Simulation summary

Q: What does DFT-PBE give for tetragonal barium zinc boride (BaZn$_{2}$B$_{2}$) (I4/mmm)?
A: The electronic DOS in a window of about ±0.2 eV centered on the Fermi energy is 0.427 states/eV per atom, the shear modulus (VRH average) is 32.05 GPa, the Young's modulus (Voigt–Reuss–Hill average) is 82.08 GPa, the C$_{11}$ is 171.0 GPa, the C$_{12}$ is 5.71 GPa and the C$_{13}$ is 31.61 GPa.

Task: estimate the revPBE result for TaNbC2 (P-6m2).
Answer: electronic DOS in a window of about ±0.2 eV centered on the Fermi energy 0.436 states/eV per atom and Fermi-surface average of v$_{F}$ 6.127 10⁵ m/s

Q: What does vdW-DF2 give for orthorhombic Ba$_{2}$Hf$_{2}$SiCl$_{5}$ (Immm) (remark: doubtful: it relaxed to a cell whose proportions differ from the given one's by over 8%)?
A: The electronic DOS in a window of about ±0.2 eV centered on the Fermi energy is 0.306 states/eV per atom.

Q: What does PW91 give for VAg3 (Pm-3m)?
A: The electronic DOS in a window of about ±0.2 eV centered on the Fermi energy is 0.705 states/eV per atom, the Fermi-surface average of v$_{F}$ is 3.360 10⁵ m/s, the spin polarization P close to the Fermi level is 33.03 % and the largest local spin magnetic moment μ$_{spin}$ is 2.621 μB.

Q: What does WC+SOC give for orthorhombic tantalum tungsten germanide (Ta$_{2}$WGe$_{6}$) (C222) (-3% strain applied along the [100] axis)?
A: The electronic DOS in a window of about ±0.2 eV centered on the Fermi energy is 0.321 states/eV per atom.

Task: estimate the WC result for trigonal Li$_{2}$AgHF$_{2}$ (P$\bar{3}$m1) ((0001) biaxial strain, ε = -1.5%) (remark: doubtful).
Answer: electronic DOS in a window of about ±0.2 eV centered on the Fermi energy 0.087 states/eV per atom

In experiments on Ni3Fe (Pm-3m), the ordered moment is 2.75 μB (for Fe, neutron diffraction).
Task: estimate the SCAN result for hexagonal Ni$_{3}$Fe intermetallic (P$\bar{6}$m2).
Answer: electronic DOS in a window of about ±0.2 eV centered on the Fermi energy 0.786 states/eV per atom, Fermi-surface average of v$_{F}$ 3.928 10⁵ m/s, spin polarization P close to the Fermi level -64.79 % and largest local spin magnetic moment μ$_{spin}$ 2.852 μB

When Pd (Fm-3m) is measured, the shear modulus is 44 GPa (ultrasonic pulse-echo overlap), the Young's modulus is 115 GPa, the C11 is 227 GPa (cubic, single crystal, 298 K, adiabatic) and the C12 is 176.1 GPa (fcc, 0 K).
Q: What does DFT-PBEsol give for cubic palladium (Fm$\bar{3}$m)?
A: The electronic DOS in a window of about ±0.2 eV centered on the Fermi energy is 2.249 states/eV per atom, the Fermi-surface average of v$_{F}$ is 2.774 10⁵ m/s, the shear modulus (VRH average) is 54.57 GPa, the Young's modulus (Voigt–Reuss–Hill average) is 151.2 GPa, the C$_{11}$ is 257.2 GPa and the C$_{12}$ is 200.1 GPa.

Q: What does DFT-r2SCAN give for tetragonal lead zirconium niobium oxide (Pb$_{2}$ZrNbO$_{6}$) (P4/mmm) ((001) biaxial strain, ε = +1%)?
A: The electronic DOS in a window of about ±0.2 eV centered on the Fermi energy is 0.455 states/eV per atom, the strain-induced change in total energy is 2.957 meV/atom and the mean in-plane stress σ$_{∥}$ (positive = tensile) is 3.452 GPa.

Q: What does vdW-DF-C09 give for rhombohedral Ni$_{3}$PSn$_{2}$Cl (R3m) (-2% strain applied along the [11$\bar{2}$0] axis)?
A: The electronic DOS in a window of about ±0.2 eV centered on the Fermi energy is 0.506 states/eV per atom.

Task: estimate the DFT-r2SCAN result for GeSi3C3Sn (Cm).
Answer: electronic DOS in a window of about ±0.2 eV centered on the Fermi energy 0.063 states/eV per atom

Q: What does DFT-PBEsol give for rhombohedral RuCoSi$_{2}$Sb$_{2}$ (R3m) ((0001) biaxial strain, ε = +0.5%)?
A: The electronic DOS in a window of about ±0.2 eV centered on the Fermi energy is 0.317 states/eV per atom, the strain-induced change in total energy is 0.274 meV/atom and the mean in-plane stress σ$_{∥}$ (positive = tensile) is 0.464 GPa.

Q: What does DFT (LDA) give for ZrAl (P4/mmm) (-0.8% uniaxial strain along [001])?
A: The electronic DOS in a window of about ±0.2 eV centered on the Fermi energy is 0.747 states/eV per atom, the Fermi-surface average of v$_{F}$ is 4.929 10⁵ m/s, the strain-induced change in total energy is 0.449 meV/atom and the applied uniaxial stress (σ > 0 for tension) is -1.011 GPa.

Task: estimate the DFT-PBEsol result for orthorhombic Zr$_{3}$Ta$_{3}$Pb$_{4}$ intermetallic (Amm2).
Answer: electronic DOS in a window of about ±0.2 eV centered on the Fermi energy 0.549 states/eV per atom

Q: What does MS2 give for a two-dimensional (2D) nanosheet of iron bismuth selenide (FeBi$_{2}$Se$_{4}$) (in-plane strain: +3%, biaxial)?
A: The electronic DOS in a window of about ±0.2 eV centered on the Fermi energy is 0.440 states/eV per atom, the spin polarization P close to the Fermi level is -73.95 % and the largest local spin magnetic moment μ$_{spin}$ is 3.287 μB.

Q: What does DFT (LDA) give for cubic MnFe intermetallic (Pm$\bar{3}$m)?
A: The electronic DOS in a window of about ±0.2 eV centered on the Fermi energy is 1.168 states/eV per atom, the Fermi-surface average of v$_{F}$ is 3.056 10⁵ m/s, the spin polarization P close to the Fermi level is 48.57 % and the largest local spin magnetic moment μ$_{spin}$ is 1.649 μB.